First-principles data

Nb$_{6}$V$_{3}$O$_{11}$ (P$\bar{3}$m1), double counting: following, bands: r2scan, kelvin: 600, wavelength: 633
functional: r2SCAN+DMFT at 600 K with no U on the anions
DMFT-calculated reflectivity R at λ = 633 nm: 38 %
α$_{DMFT}$(λ = 633 nm): 17.1 per μm

Be$_{5}$Te$_{4}$S (C2)
functional: an optimally tuned hybrid (PBE-based)
short-range HFX fraction α$_{SR}$ (tuned): 36.5 %
second central moment of the Wannier function used in the tuning procedure: 2.90 Å²

TcRuSi (Pnma)
functional: DFT-r2SCAN
ΔH$_{f}$: -0.4 eV per atom

ZnAlGeN$_{3}$ (C222)
functional: DFT-r2SCAN
ΔH$_{f}$: -0.7 eV per atom

Mg$_{3}$H$_{4}$O (Cmcm), (041) slab
functional: r2SCAN+rVV10
surface energy γ: 0.7 J/m2

BaTb$_{2}$PdO$_{5}$ (Pnma)
functional: DFT-PBEsol
cell volume per atom: 14 A^3/atom
measured: BaTb2PdO5 (P4/mbm): volume 14.06 Å³/atom (diffraction)

Sr$_{2}$SnO$_{4}$ (P4$_{2}$/ncm), wavelength: 193, thickness: 2000, diameter: 80, bias: 5, gap: HSE06, bands: semilocal
functional: a photodiode's simulation (drift-diffusion, with HSE06's gap and AMSET on r2SCAN's bands)
photodiode 3 dB bandwidth: 4.21 GHz
QE at 193 nm: 100 %
bandwidth-efficiency product: 4.21 GHz
saturation photocurrent density: 452.0 A/cm²

Al$_{7}$BN$_{8}$ (P3m1)
functional: r2SCAN, for one domain at 0 K
abs(d$_{33}$): 4.8 pC/N

ThPa$_{2}$Te$_{3}$ (Cmcm), (112) slab
functional: r2SCAN+rVV10
remark: perhaps lowered by a distortion
surface energy γ: 0.8 J/m2

LaRu$_{2}$Sn$_{2}$ (P4/nmm), (211) slab
functional: DFT-r2SCAN
surface energy γ: 1.2 J/m2

MgB (P63/mmc), no spin
functional: DFT-r2SCAN
cell volume per atom: 13 A^3/atom

Ta$_{2}$CSe$_{2}$ (P$\bar{3}$m1), (0001) slab
functional: r2SCAN+D4
surface energy γ: 0.2 J/m2

K2NiO2 (Immm), temperature: 300
functional: DFT-HSE06
κ$_{L}$ along c at 300 K (HSE06, phonon BTE): 17.20 W/m-K

KBaPrTeS$_{2}$ (Cmcm)
functional: r2SCAN+rVV10
remark: 4f levels left out
calculated Kane energy E$_{P}$ of the lowest direct interband transition: 0.19 eV

PbSc$_{2}$S$_{4}$ (Pnma)
functional: DFT-r2SCAN
ΔH$_{f}$: -1.8 eV per atom

TlHg$_{2}$O$_{3}$ (Pmmn)
functional: DFT-PBEsol
magnetization M: 0.0 μB/atom

Li4CuAgSb2 (P-4m2)
functional: r2SCAN+rVV10
shear modulus of elasticity: 33 GPa
E-modulus: 82 GPa

KPbO$_{3}$ (Pm$\bar{3}$m)
functional: r2SCAN+rVV10
degree of current spin polarization (negative when minority-spin dominated): -82 %
v$_{F}$ (rms): 2.78 10⁵ m/s
lowest plasma frequency ω$_{p}$ along any direction: 2.74 eV
ρ × λ: 19.5 10⁻¹⁶ Ω m²
best-axis resistivity scaling figure of merit ρ$_{0}$ × λ: 19.5 10⁻¹⁶ Ω m²
product of bulk resistivity and mean free path along the least favourable axis: 19.5 10⁻¹⁶ Ω m²

Ti$_{2}$Be$_{3}$Ge (P6$_{3}$/mmc), (10$\bar{1}$2) slab
functional: DFT-r2SCAN
surface energy γ: 2.2 J/m2

Na$_{3}$BiSe$_{3}$ (P2$_{1}$3)
functional: r2SCAN+rVV10
shear modulus of elasticity: 15 GPa
E-modulus: 36 GPa

MgNb$_{6}$O$_{16}$ (P1), temperature: 300
functional: DFT-HSE06
largest principal value of the lattice thermal conductivity tensor at 300 K (HSE06, phonon BTE): 4.12 W/m-K
mean phonon thermal conductivity κ$_{ph}$ at 300 K for isotopically pure material (Boltzmann transport, HSE06): 3.74 W/m-K
Γ$_{4ph}$/Γ$_{total}$ of heat-carrying modes (300 K, BTE, HSE06): 6.4 %
phonon mean-free-path at a normalised accumulated thermal conductivity of 0.5 at 300 K (Peierls–Boltzmann equation, HSE06): 14.3 nm
lattice contribution to the a-axis thermal conductivity at 300 K (HSE06 + BTE): 4.09 W/m-K
κ$_{L}$ along b at 300 K (BTE, HSE06): 3.89 W/m-K

Ca$_{2}$Sc$_{3}$N$_{4}$ (R$\bar{3}$m)
functional: DFT-PBEsol
theoretical density: 3.49 g/cm³
E$_{hull}$ (compound itself excluded from the hull): 68 meV atom⁻¹
D(E$_{F}$): 0.08 per eV per atom

ScSbO$_{4}$ (P2$_{1}$/c)
functional: DD-r2SCANH with spin-orbit coupling
calculated band gap E$_{g}$: 5.2 eV

TaSi$_{2}$ (I4/mmm), (105) slab
functional: DFT-r2SCAN
work function φ: 4.3 eV
measured: TaSi2 (P6222): work function 4.71 eV (298 K)

BiSbTe$_{4}$ (Cm)
functional: r2SCAN+rVV10
calculated band gap E$_{g}$: 0.4 eV

SrGa$_{2}$S$_{4}$ (Fddd)
functional: Meep, on r2SCAN with the gap of HSE06
wire-grid extinction ratio (ER) at λ = 193 nm: 40.3 dB
193 nm transmittance as a wire-grid polarizer: 18 %

HfZrAu$_{6}$ (Pmm2), (201) slab
functional: DFT-r2SCAN
surface energy γ: 1.2 J/m2

Mn$_{2}$InO$_{5}$ (Pbam)
functional: r2SCAN+U
max. atomic moment: 3.28 μB
μ_0M_s: 0.00 T
energy change from FM to the most stable non-FM ordering: -15 meV per magnetic atom

AgBS$_{2}$ (R3c)
functional: r2SCAN+rVV10
theoretical density: 4.17 g/cm³
E$_{hull}$ (compound itself excluded from the hull): 14 meV atom⁻¹
E$_{coh}$: 4.25 eV per atom

CuZnFe$_{2}$S$_{4}$ (I$\bar{4}$2m)
functional: DFT-r2SCAN
max. atomic moment: 3.31 μB
μ_0M_s: 0.00 T
magnitude of the spin polarisation of the Fermi-level density of states: 0.00 %
energy change from FM to the most stable non-FM ordering: -233.4 meV per magnetic atom

LiTlTe$_{2}$ (I$\bar{4}$2d)
functional: DFT-r2SCAN
ΔH$_{f}$: -0.6 eV per atom

Bi$_{2}$S$_{3}$ (R$\bar{3}$m)
functional: r2SCAN+rVV10
ΔH$_{f}$: -0.4 eV per atom
measured: Bi2S3 (orthorhombic, Pnma): formation enthalpy -143.1 kJ/mol (298 K)